When triclinic CaAg2SiS3Se (space group #1) is calculated with r²SCAN, the conduction-band effective mass is 0.27 m_e.
We ran LDA on trigonal boron monoselenide (BSe) (space group #164) (remark: doubtful: it includes the strain energy of another functional's geometry) and found that its relative total energy (R-3m phase taken as zero) is 3.68 meV per atom.
We ran PBEsol on monoclinic Au2Ga2P2SbAs (space group #3) and found that its B0 is 71 GPa.
We ran r²SCAN on ZrRuIr6 (space group P4/mmm) and found that its resistivity ρ at 300 K is 15.7 uOhm cm.
When tetragonal Mg2CuAlSe4 (space group #121) is calculated with PBEsol, the static dielectric constant ε0 is 8.6.
When tetragonal Ba3PtO4 (space group #139) is calculated with HSE06 (remark: doubtful), the conduction-band effective mass is 0.72 m_e.
When Mg4Zn3O7 (space group I4/mmm) is calculated with PET-OMat-S (machine-learned potential), the G_VRH is 86.58 GPa, the Young's modulus (Voigt–Reuss–Hill average) is 219.3 GPa, the elastic stiffness coefficient c11 is 291.8 GPa, the elastic stiffness coefficient c12 is 64.32 GPa, the elastic stiffness coefficient c13 is 115.9 GPa and the elastic stiffness coefficient c33 is 234.1 GPa.
We ran PBEsol on monoclinic Zn7Se4S2Te (space group #8) (+3.6% shear, axes [001] and [010]) and found that its lowest optical phonon frequency at Γ (imaginary shown as negative) is 38.73 cm^-1.
We ran PBEsol on tetragonal TiCrIr6 (space group #123) and found that its E_f is -0.46 eV atom⁻¹.
We ran r²SCAN on monoclinic Ca2ZrTiO6 (space group #12) (lattice parameters set to Sr2ZrTiO6 values) (remark: doubtful: two programs disagree under PBEsol) and found that its lowest optical phonon frequency at Γ (imaginary shown as negative) is -76.83 cm^-1.
When tetragonal rubidium tellurate (Rb2TeO4) (space group #121) is calculated with SCAN+rVV10, the volume per atom is 28.8 Å³ per atom.
We ran r²SCAN on tetragonal KNa2VO4 (space group #121) (under an applied pressure of 2.5 GPa) and found that its lattice parameter a is 5.692 Å, its lattice parameter c is 7.009 Å, its mass density is 2.926 g/cm^3 and its avg. NN distance rNN is 1.979 Å.
We ran r²SCAN on tetragonal YAuZn2Ge (space group #107) and found that its volume per atom is 18.7 Å³ per atom.
When monoclinic Ta2PdAuAl2 (space group #12) is calculated with HSE03, the volume per atom is 15.8 Å³ per atom.
We ran optB88-vdW on Pb2GeSn (space group Pmm2) (at 3 GPa) and found that its volume per atom is 34.0 Å³ per atom.
We ran HSE06 on tetragonal ordered Hg0.5Zn0.5O (space group #122) and found that its theoretical Eg is 0.28 eV.
When Au2AlBSe4 (space group I-4) is calculated with r²SCAN, the volume per atom is 21.5 Å³ per atom.
When SnGe5 (space group Imm2) (+4.5% biaxial strain in the (010) plane) is calculated with LDA, the lowest optical phonon frequency at Γ (imaginary shown as negative) is 67.18 cm^-1.
When Ti3C (space group Cmmm) is calculated with MACE-MPA-0 (machine-learned potential), the volume per atom is 14.2 Å³ per atom.
We ran r²SCAN on rhombohedral Ti3Mo2Si2C7 (space group #160) (-2.25% equibiaxial strain in (0001), other strain components zero) and found that its E_strained − E_unstrained is 17.93 meV per atom and its direction-averaged in-plane stress σip (positive for tension) is -10.89 GPa.
In the lab, unstrained MgSe (zinc blende, F-43m) shows a band gap of 4.05 eV (300 K). When zinc-blende magnesium selenide (+1% equibiaxial strain in (110)) is calculated with HSE06, the theoretical Eg is 3.52 eV.
Experimentally, TiO2 (I41/amd) has a static permittivity of 31 (anatase, average over directions). When anatase titanium(IV) oxide is calculated with PBEsol, the static dielectric constant ε0 is 50.6.
We ran PET-OMAD-S (machine-learned potential) on ZrIrBi (space group F-43m) and found that its lowest optical phonon frequency at Γ (imaginary shown as negative) is 142.3 cm^-1, its κl,avg (300 K) is 10.81 W/mK and its average κL at room temperature (isotopically pure) is 10.88 W/mK.
Experiment gives unstrained Na (Im-3m) a volume of 37.71 Å³/atom (5 K, diffraction). When Na (space group Im-3m) (-1.5% biaxial strain in the (111) plane) is calculated with MACE-MPA-0 (machine-learned potential), the volume per atom is 35.8 Å³ per atom.